HLE16 gives BaSrGeS₄ (space group No. 11) (remark: doubtful) a hole mass (harmonic mean over directions) of 1.474 m_e.
CAM-B3LYP gives Mg₃S₂Te (space group No. 186) a theoretical smallest direct gap of 4.983 eV.
MACE-MPA-0 (machine-learned potential) predicts that IrNi12Ga3 (space group P4/mmm) (remark: without LO-TO splitting) has a highest zone-center phonon of 249 cm⁻¹.
optB88-vdW predicts that Pb3O4 (space group Pbam) (+0.5% uniaxial strain along [100]) has a hole mass (harmonic mean over directions) of 0.568 m_e.
SevenNet-l3i5 (machine-learned potential) predicts that CsBH₂F₂ (space group No. 1) has a shear modulus (Hill average) of 4.47 GPa, a Young's modulus (Hill average) of 11.80 GPa, a highest zone-centre vibration of the computed cell of 2345 cm⁻¹, an energy relative to the Imm2 order of -1.194 meV/atom, a Poisson's ratio (Hill average) of 0.320 and a longitudinal speed of sound in a polycrystal of 2.491 km/s.
PBEsol+D3(BJ) predicts that GaBiSe₂Te (space group No. 156) (+1.6% biaxial strain in the (0001) plane, other dimensions held) has a density of states within about 0.2 eV of the Fermi level of 0.072 states/eV per atom.
mBEEF predicts that SnGeSeTe (space group No. 160) (+2% biaxial strain in the (10-10) plane) has an energy relative to the unstrained cell of 3.380 meV/atom and a mean in-plane stress, positive in tension of 1.053 GPa.
rVV10 predicts that C₂H₈N₂ (space group No. 14) (at 4 GPa) (remark: doubtful) has a hole mass (harmonic mean over directions) of 1.017 m_e.
LDA predicts that Heusler NbCo₂Al (space group No. 225) has a volume of 12.4 Å³ per atom.
r2SCAN+SOC predicts that Ti₅Mo (space group No. 164) has a density of states within about 0.2 eV of the Fermi level of 1.811 states/eV per atom.
r²SCAN gives NaLiV2Se3S (space group C2/m) (-1.5% biaxial strain in the (001) plane) an electron effective mass of 0.91 electron masses.
GGA-PBEsol gives MnNi₇ (space group No. 123) a density of 9.132 g/cm³, a mean distance to the nearest neighbour of 2.463 Å, a lattice constant a of 4.926 Å, a lattice constant c of 6.981 Å and a mean distance from the Ni site to its 12 nearest neighbours of 2.465 Å.
mBJ predicts that zircon-type ScPO₄ (space group No. 141) (+2.4% uniaxial strain along [100]) has a theoretical band gap of 5.66 eV. In the lab, unstrained ScPO4 (I41/amd) shows an optical gap of 7.0 eV (single crystal, excitonic).
PBEsol+SOC gives Co2Pd8Ga (space group C2/m) a density of states within about 0.4 eV of the Fermi level of 1.043 states/eV per atom, a largest spin moment on one atom of 2.027 μB and a largest orbital moment on one atom, in size of 0.101 μB.
r²SCAN gives Sc₂Cu₄SiGeC₂ (space group No. 38) a formation energy of -0.12 eV per atom.
GGA-PBEsol gives Ca₂Pt₂Li (space group No. 71) an elastic Debye temperature of 247.2 K.